DFT results

We ran DFT (r2SCAN) on Ni3SnN (Pm-3m) (-3% biaxial strain in the (111) plane) (remark: without LO-TO splitting) and found that its highest phonon wavenumber at q = 0 (without LO–TO splitting) is 525 cm^-1.
When K2ZnGeCl6 (R3) (+1.5% biaxial strain in the (10-10) plane) is calculated with hybrid DFT (HSE06) (remark: without LO-TO splitting), the highest phonon wavenumber at q = 0 (without LO–TO splitting) is 346 cm^-1.
In experiments on unstrained SrCO3 (Pnma), the highest zone-centre phonon is 1546 cm⁻¹ (298 K, Raman spectroscopy). We ran DFT (r2SCAN) on SrCO3 (strontium carbonate) (R3m) ([0001] axis strained uniaxially by -1.5%) (remark: without LO-TO splitting) and found that its highest phonon wavenumber at q = 0 (without LO–TO splitting) is 1436 cm^-1.
When beta-TiCu3 ([010] axis strained uniaxially by -3%) is calculated with DFT (r2SCAN) (remark: without LO-TO splitting), the highest phonon wavenumber at q = 0 (without LO–TO splitting) is 278 cm^-1.
When LaMnSbO6 (P312) is calculated with DFT (r2SCAN) (remark: without LO-TO splitting), the highest phonon wavenumber at q = 0 (without LO–TO splitting) is 692 cm^-1.
When KAlGeO4 (I-4) (lattice parameters set to KAlSiO4 values) is calculated with DFT (PBEsol) (remark: without LO-TO splitting), the highest phonon wavenumber at q = 0 (without LO–TO splitting) is 905 cm^-1.
We ran DFT (PBEsol) on A15 vanadium-gallium ([110]–[001] shear strain: +1.8%) (remark: without LO-TO splitting) and found that its highest phonon wavenumber at q = 0 (without LO–TO splitting) is 265 cm^-1.
We ran SevenNet-0 (machine-learned potential) on ordered Mg0.75Hg0.25O (Cmmm) (remark: without LO-TO splitting) and found that its highest phonon wavenumber at q = 0 (without LO–TO splitting) is 546 cm^-1.
We ran MACE-MPA-0 (machine-learned potential) on SrCoRuGe2 (I-4m2) (remark: without LO-TO splitting) and found that its highest phonon wavenumber at q = 0 (without LO–TO splitting) is 257 cm^-1.
When CaTc2O8 (P-3m1) is calculated with HSE06+D3 (remark: doubtful: it relaxed to a cell whose proportions differ from the given one's by over 8%; without LO-TO splitting), the highest phonon wavenumber at q = 0 (without LO–TO splitting) is 1014 cm^-1.
When HgZn3S4 (Cm) is calculated with hybrid DFT (HSE06) (remark: without LO-TO splitting), the highest phonon wavenumber at q = 0 (without LO–TO splitting) is 328 cm^-1.
When Ba3P2 (tribarium diphosphide) (P-3m1) is calculated with DFT (r2SCAN) (remark: without LO-TO splitting), the highest phonon wavenumber at q = 0 (without LO–TO splitting) is 197 cm^-1.
When ReNi5 (Cmmm) is calculated with DFT (PBEsol) (remark: without LO-TO splitting), the highest phonon wavenumber at q = 0 (without LO–TO splitting) is 283 cm^-1.
We ran rVV10 on CdI2-type titanium(IV) telluride ([1-100] axis strained uniaxially by +0.5%) (remark: without LO-TO splitting) and found that its highest phonon wavenumber at q = 0 (without LO–TO splitting) is 250 cm^-1.
When K2HfTeO6 (Fm-3m) (-2.4% uniaxial strain along [001]) is calculated with DFT (PBEsol) (remark: without LO-TO splitting), the highest phonon wavenumber at q = 0 (without LO–TO splitting) is 866 cm^-1.
When TiCuAl (Imma) is calculated with MACE-MPA-0 (machine-learned potential) (remark: without LO-TO splitting), the highest phonon wavenumber at q = 0 (without LO–TO splitting) is 425 cm^-1.
We ran DFT (r2SCAN) on WRh4 (I4/mmm) (remark: without LO-TO splitting) and found that its highest phonon wavenumber at q = 0 (without LO–TO splitting) is 237 cm^-1.
When In2PbF4 (I4/mmm) is calculated with rVV10 (remark: without LO-TO splitting), the highest phonon wavenumber at q = 0 (without LO–TO splitting) is 317 cm^-1.
We ran MACE-MPA-0+D3(BJ) (machine-learned potential) on Y2ScAlS6 (R3) (remark: without LO-TO splitting) and found that its highest phonon wavenumber at q = 0 (without LO–TO splitting) is 355 cm^-1.
When SnPbGe3Si3 (Pm) (+1% equibiaxial strain in (001)) is calculated with DFT (PBEsol) (remark: without LO-TO splitting), the highest phonon wavenumber at q = 0 (without LO–TO splitting) is 378 cm^-1.
We ran SevenNet-0 (machine-learned potential) on η-Ti3N2 (R-3m) (remark: without LO-TO splitting) and found that its highest phonon wavenumber at q = 0 (without LO–TO splitting) is 458 cm^-1.
When In2B4As3N3 (P3m1) is calculated with DFT (r2SCAN) (remark: without LO-TO splitting), the highest phonon wavenumber at q = 0 (without LO–TO splitting) is 1058 cm^-1.
When TaSi3C4 (R3m) is calculated with DFT (r2SCAN) (remark: without LO-TO splitting), the highest phonon wavenumber at q = 0 (without LO–TO splitting) is 844 cm^-1.
When VMo (Pm-3m) is calculated with hybrid DFT (HSE06) (remark: without LO-TO splitting), the highest phonon wavenumber at q = 0 (without LO–TO splitting) is 307 cm^-1.
We ran DFT (r2SCAN) on Al6P2AsSb3 (P3m1) (remark: without LO-TO splitting) and found that its highest phonon wavenumber at q = 0 (without LO–TO splitting) is 440 cm^-1.
We ran PET-OMAD-S (machine-learned potential) on HfTaN (Cmmm) (remark: without LO-TO splitting) and found that its highest phonon wavenumber at q = 0 (without LO–TO splitting) is 655 cm^-1.
When ScPtRh2 (P4/mmm) (at a pressure of 10 GPa) is calculated with DFT (r2SCAN) (remark: without LO-TO splitting), the highest phonon wavenumber at q = 0 (without LO–TO splitting) is 264 cm^-1.
When K3InBr4 (I4/mmm) is calculated with PET-OMat-S (machine-learned potential) (remark: without LO-TO splitting), the highest phonon wavenumber at q = 0 (without LO–TO splitting) is 109 cm^-1.
We ran hybrid DFT (HSE06) on hcp aluminium ([1-100]–[0001] shear strain: +3.6%) (remark: without LO-TO splitting) and found that its highest phonon wavenumber at q = 0 (without LO–TO splitting) is 311 cm^-1.
We ran SevenNet-0 (machine-learned potential) on YIrInGa4 (P4/mmm) (remark: without LO-TO splitting) and found that its highest phonon wavenumber at q = 0 (without LO–TO splitting) is 202 cm^-1.
When K2MgPbTe4 (I-42m) is calculated with DFT (r2SCAN) (remark: without LO-TO splitting), the highest phonon wavenumber at q = 0 (without LO–TO splitting) is 241 cm^-1.
We ran PET-MAD-S 1.6 (machine-learned potential) on RbYSTe (R3m) (remark: without LO-TO splitting) and found that its highest phonon wavenumber at q = 0 (without LO–TO splitting) is 244 cm^-1.